When unstrained MgO5Ti2 (Cmcm) is measured, the volume is 11.37 Å³/atom (diffraction). rigid-ion Morse (force field) gives karrooite (MgO5Ti2) ((001) in-plane biaxial strain of +0.5%) an atomic volume of 11.7 A^3/atom. MACE-MPA-0 (machine-learned potential) gives Pd4Au3Ag [C2/m] (-1.5% biaxial strain in the (100) plane) an E_strained − E_unstrained of 3.800 meV per atom and an average in-plane stress (tensile positive) of -2.509 GPa. optB88-vdW predicts that Br8SbTa [P2/m, #10] (remark: without LO-TO splitting) has an ω_max(Γ) of 243 1/cm. PBE+D3(BJ) predicts that W2SSe3 [P3m1] (-0.5% uniaxial strain along [1-100]) has a static dielectric constant ε_0 of 13.0. GFN1-xTB (tight binding) predicts that CN4Ti5 [C2/m, #12] (remark: without LO-TO splitting) has an ω_max(Γ) of 536 1/cm. GGA-PBEsol gives CdMg2Se4Zn [R-3m, #166] an atomic volume of 20.4 A^3/atom. PBE+U gives Mn2Ni2O9W2 [P-3c1, #165] an atomic volume of 11.5 A^3/atom. GW (G0W0 from PBE) gives BiK2O6Ta [Fm-3m, #225] a calculated direct gap E_g,dir of 1.954 eV. PBE+U gives Ba2O7SrV2 [I4/mmm, #139] a magnetization M of 0.00 μ_B/atom. GGA-PBE gives AlC4Nb6Si [P-6m2, #187] a density of electronic states g(E) within roughly 0.4 eV on either side of the Fermi level of 0.389 states/eV per atom. GGA-PBEsol gives Mn2Si2Sr [P4mm, #99] a magnetization M of 0.89 μ_B/atom. DFT-LDA predicts that AgI4La [Pmc2_1, #26] (using the NaLaI4 cell parameters) has a mean nearest-neighbor separation of 2.882 Å and a mean distance d_avg of the 7 nearest atoms from the Ag site of 3.200 Å. rev-vdW-DF2 gives Ge3Sn2Te5 [C2/m, #12] ((001) in-plane biaxial strain of +1%) an E_strained − E_unstrained of 1.749 meV per atom and an average in-plane stress (tensile positive) of 0.915 GPa. DFT-LDA predicts that GeSn2 [I-4m2, #119] has an atomic volume of 29.1 A^3/atom. r2SCAN+D3(BJ) gives Al4SSe3 [P3m1, #156] ((0001) in-plane biaxial strain of +1.6%) a calculated direct gap E_g,dir of 2.426 eV. Experimentally, MnO3Sn (R-3) has a = 5.359, c = 14.505 Å (diffraction). GGA-PBEsol gives ilmenite-type MnO3Sn a unit-cell edge length a of 5.357 Å, a lattice constant c of 14.40 Å, a calculated density of 6.170 g/cm^3, a mean nearest-neighbor separation of 2.062 Å, a shortest Mn–X distance (X in the first shell) of 2.091 Å and a longest Mn bond length in the first coordination shell of 2.308 Å. GGA-PBE gives YTaO4 [I41md] a c13 of 112.2 GPa, a c33 of 375.5 GPa, a c44 of 77.46 GPa, a Poisson's ratio (Hill) of 0.331, a longitudinal wave velocity of the polycrystalline aggregate of 6.217 km/s and a polycrystalline transverse sound velocity of 3.128 km/s. GGA-PBE predicts that EuGe2Ni2 [I4/mmm, #139] (-1.5% strain applied along the [110] axis) has an atomic volume of 17.1 A^3/atom. SevenNet-l3i5 (machine-learned potential) gives WMoGe2Si2 [Cm] a lowest zone-center optical phonon frequency (negative if imaginary) of 70.60 1/cm. r²SCAN gives Hg5S3Se2 [R3m, #160] (using the Cd5S3Se2 cell parameters) a calculated band-gap energy of 0.00 eV. Experimentally, unstrained BaO3Zr (cubic perovskite, Pm-3m) has a highest zone-centre phonon of 516 cm⁻¹ (single crystal, infrared reflectivity with Kramers-Kronig analysis). GGA-PBEsol gives cubic BaO3Zr [Pm-3m, #221] ((110) in-plane biaxial strain of +2%) (remark: without LO-TO splitting) an ω_max(Γ) of 489 1/cm. DFT-LDA predicts that Al8As5P3 [Amm2, #38] (remark: doubtful) has a conduction-band effective mass of 0.34 m0. r²SCAN gives Ba2NbO6Ru [P4/mmm, #123] (+2% strain applied along the [110] axis) a unit-cell edge length a of 4.101 Å, a lattice constant c of 8.046 Å, a calculated density of 6.932 g/cm^3, a mean nearest-neighbor separation of 2.166 Å, a shortest O–X distance (X in the first shell) of 1.952 Å and a longest O bond length in the first coordination shell of 2.071 Å. GGA-PBE predicts that Ga2Ni2Pr3 [Pbcm, #57] has a ΔH_f of -0.48 eV/atom. PET-MAD-S 1.6+D3(BJ) (machine-learned potential) gives InN2Sc [R-3m, #166] (at a pressure of 2 GPa) a lowest zone-center optical phonon frequency (negative if imaginary) of 164.4 1/cm. rigid-ion Morse (force field) predicts that BaSrTi2O6 [Imm2] (+1.2% biaxial strain in the (010) plane) (remark: doubtful) has an E_strained − E_unstrained of 2.430 meV per atom and an average in-plane stress (tensile positive) of 2.591 GPa. When Cl3La (P63/m) is measured, the band gap is 7.0 eV. HSE06@PBE gives hexagonal Cl3La a calculated band-gap energy of 6.55 eV. r²SCAN gives Cs2AgFe3F12 [C2/m] a magnetization M of 0.28 μ_B/atom. In experiments on Au (Fm-3m), the shear modulus is 27 GPa (approximate value), the Young's modulus is 80 GPa, the C11 is 192.5 GPa (fcc, single crystal, 300 K) and the C12 is 157 GPa (fcc). r²SCAN gives Au a density of electronic states g(E) within roughly 0.2 eV on either side of the Fermi level of 0.271 states/eV per atom, a mean Fermi velocity ⟨v_F⟩ of 14.21 10⁵ m/s, a modulus of rigidity (Hill average) of 18.76 GPa, an E_VRH of 54.09 GPa, a c11 of 169.5 GPa and a c12 of 147.2 GPa. PET-OMAD-S (machine-learned potential) gives Ag3BrS [Fmm2, #42] an atomic volume of 21.4 A^3/atom. Experimentally, unstrained FLi (Fm-3m) has a band gap of 13.6 eV (direct, at zone centre). r²SCAN predicts that FLi ((001) in-plane biaxial strain of +1%, no out-of-plane cell relaxation) has a calculated direct gap E_g,dir of 9.827 eV. GGA-PBEsol predicts that LaAgZnAs2 [P3m1] (+3.6% shear strain between [1-100] and [0001]) (remark: without LO-TO splitting) has an ω_max(Γ) of 200 1/cm.